Calculated properties

| formula | space group | system | theory | remark | result | measured |
|---|---|---|---|---|---|---|
| Ag4Al3 | Immm | - | v2-sregTM | - | density of electronic states g(E) within roughly 0.2 eV on either side of the Fermi level 0.289 states/eV per atom | - |
| SnSeTe | C2/m | (100) surface, 11.6 Å film | HSE06 | doubtful: the cell's symmetry or starting geometry may have kept it from a lower structure | density of electronic states g(E) within roughly 0.2 eV on either side of the Fermi level 0.361 states/eV per atom | - |
| Cu$_{4}$Pd$_{4}$Mn | #139 | - | HSE06 | - | density of electronic states g(E) within roughly 0.2 eV on either side of the Fermi level 0.248 states/eV per atom; spin polarization near E$_{F}$ -7.71 %; maximum site-projected spin moment 4.268 μB | - |
| In$_{4}$PdPt$_{2}$ | #166 | - | GGA-PBEsol | - | elastic stiffness constant C$_{33}$ 158.7 GPa; elastic stiffness constant C$_{44}$ 47.63 GPa; Poisson's ratio (Hill) 0.424 | - |
| Ga$_{3}$In$_{3}$Sc$_{2}$N$_{8}$ | #156 | point defect $\mathrm{Cd_{Ga}}$ (site 1 of 3), substitution level 1/12 | r²SCAN | - | substitution energy E$_{sub}$ 3.1 eV | - |
| B$_{4}$N$_{3}$P | #38 | point defect $\mathrm{P_{B}}^{0}$ (next to 2 N), supercell size: 64 atoms | r²SCAN | - | displacement d$_{max}$ of the most displaced host atom 0.369 Å | - |
| SnSi$_{3}$ | #115 | point defect $\mathrm{v_{Si}}^{0}$ (site 1 of 5), 24-atom supercell, Sn-rich conditions | GGA-PBEsol | - | formation energy 2.1 eV | - |
| Ti2SiN | R-3m | - | MACE-MPA-0 (machine-learned potential) | - | volume per atom 13 A^3/atom | - |
| K3F2Br | Immm | (100) surface, 4.3 Å film | HSE06 | - | valence band maximum below the vacuum level 6.1 eV | - |
| Al$_{2}$EuGe$_{2}$ | #164 | - | PET-OMat-S (machine-learned potential) | - | volume per atom 22 A^3/atom | volume = 22.51 Å³/atom (293 K, diffraction) |
| Ir4Rh | I4/m | (110) surface, 8.5 Å film | r²SCAN | - | surface energy per unit area 3.4 J/m^2 | - |
| W$_{8}$Ta$_{3}$Zr | #156 | - | r²SCAN | - | volume per atom 18 A^3/atom | - |
| CaLi$_{2}$Br$_{4}$ | #12 | (110) slab, d$_{slab}$ = 8.1 Å | r²SCAN+D3(BJ) | - | surface energy per unit area 0.3 J/m^2 | - |
| SnCd$_{3}$S$_{4}$ | #123 | point defect $\mathrm{v_{Cd}}^{0}$ (site 2 of 2), supercell size: 32 atoms | HSE06 | - | density of electronic states g(E) within roughly 0.4 eV on either side of the Fermi level 0.141 states/eV per atom | - |
| ReBaF$_{6}$ | #166 | - | SevenNet-0 (machine-learned potential) | - | compression modulus 48 GPa | - |
| SrPdMnGe2 | I-4m2 | neutral Mn-on-Pd antisite, 25-atom cell, from the pure elements | r²SCAN | doubtful: the run may have ended in a false, metastable or unconverged electronic or spin state | formation energy 0.9 eV | - |
| V13W3 | Amm2 | Mo substituting for W (next to 12 V and 2 W), 1 in 6 | HISS | - | density of electronic states g(E) within roughly 0.4 eV on either side of the Fermi level 1.056 states/eV per atom | - |
| AlAu | #129 | (001) slab, d$_{slab}$ = 10.5 Å | LDA | doubtful | electron work function 4.6 eV | - |
| LaZn2GeN | Cmcm | - | r²SCAN | - | density of electronic states g(E) within roughly 0.4 eV on either side of the Fermi level 0.128 states/eV per atom | - |
| In$_{2}$NbTa$_{2}$Se$_{6}$ | #155 | (10$\bar{1}$1) slab, d$_{slab}$ = 5.1 Å | HSE06 | - | density of electronic states g(E) within roughly 0.2 eV on either side of the Fermi level 0.129 states/eV per atom | - |
| Ir$_{2}$Si | #62 | point defect $\mathrm{Ru_{Ir}}$ (site 1 of 2), substitution level 1/16 | MS0 | doubtful: it includes the strain energy of another functional's geometry | substitution energy E$_{sub}$ -0.3 eV | - |
| stannite HgCu$_{2}$SiTe$_{4}$ | #121 | point defect $\mathrm{Mn_{Si}}$, substitution level 1/4 | HSE06 | doubtful: the moment doesn't fit the electron count, so bands are partly filled on this k-mesh | calculated maximum bandgap in the neighbourhood of the Fermi energy 0.357 eV; calculated occupied-unoccupied gap 0.000 eV; total spin magnetic moment of the cell 3.75 μB; maximum site-projected spin moment 4.400 μB | - |
| La$_{5}$GeSi$_{2}$ | #69 | point defect $\mathrm{v_{Si}}^{0}$, supercell size: 32 atoms | r²SCAN | - | density of electronic states g(E) within roughly 0.4 eV on either side of the Fermi level 1.049 states/eV per atom | - |
| GaAgP$_{2}$S$_{6}$ | #5 | - | r²SCAN+D3(BJ) | - | harmonic average of the effective mass of holes over crystal directions 0.850 mₑ; median optical transition energy 5.921 eV | - |